In experiments on GeO2 (amorphous), the optical gap is 5.63 eV. β-quartz germania was studied in HSE06, where its computed E_gap equals 5.24 eV.

Within GLLB-SC, ordered PbSe0.6Te0.4(100) (C2/m) (6.5 Å film) is found to have a computed E_gap of 1.21 eV.

In experiments on bulk CdF2 (Fm-3m), the band gap is 7.8 eV (an indirect gap, at an unstated temperature). fluorite cadmium fluoride(111) (9.5 Å film) was studied in HSE06@PBE, where its computed E_gap equals 5.12 eV.

hafnium oxysulfide(001) (P2_13) (5.6 Å film) was studied in PBE0@PBE, where its computed E_gap equals 4.46 eV.

cesium yttrium cadmium telluride (CsYCdTe3) (Cmcm) was studied in HSE06@PBE, where its computed E_gap equals 2.36 eV.

the Li-Mg-Ag compound LiMg2Ag (Fm-3m) was studied in PBE, where its computed E_gap equals 0.00 eV.

The (010) face of niobium vanadium oxide (NbVO5) (Cm) (3.7 Å film) was studied in HSE06, where its computed E_gap equals 3.67 eV.

Within PBE+D3(BJ), Ti3MoSe4Te3S (Pm) is found to have a computed E_gap of 0.00 eV.

tantalum carbide (Immm) was studied in rev-vdW-DF2, where its computed E_gap equals 0.00 eV.

Within HSE06@PBE, ordered LiTa0.5Nb0.5O3 (R3) is found to have a computed E_gap of 6.04 eV.

When InSe (γ, R3m) is measured, the band gap is 1.29 eV. Within rev-vdW-DF2, monoclinic indium monoselenide is found to have a computed E_gap of 0.53 eV.

Within optB88-vdW, the (110) face of titanium molybdenum silicide (TiMoSi2) (P2_1/m) (9.2 Å film) is found to have a computed E_gap of 0.00 eV.

When Ca2Sn (Pnma) is measured, the band gap is 0.9 eV (PbCl2 type). Within r2SCAN+rVV10, orthorhombic dicalcium stannide (remark: doubtful: the gap is so narrow that the bands may be crossed or inverted) is found to have a computed E_gap of 0.11 eV.

When Mg0.5Zn0.5O (alloy) is measured, the band gap is 4.5 eV (film). Within PW91, the (010) surface of MgZnO2 (C2/m) (4.5 Å film) is found to have a computed E_gap of 0.19 eV.

Within HSEsol, an isolated sheet of TiHf2S3Se3 (Cm) (2 layers) is found to have a computed E_gap of 0.92 eV.

In the lab, bulk SiC (6H) shows a band gap of 3.0 eV (indirect, approximate). Within HSE06, silicon carbide(11-20) (R-3m) (4.6 Å film) is found to have a computed E_gap of 0.00 eV.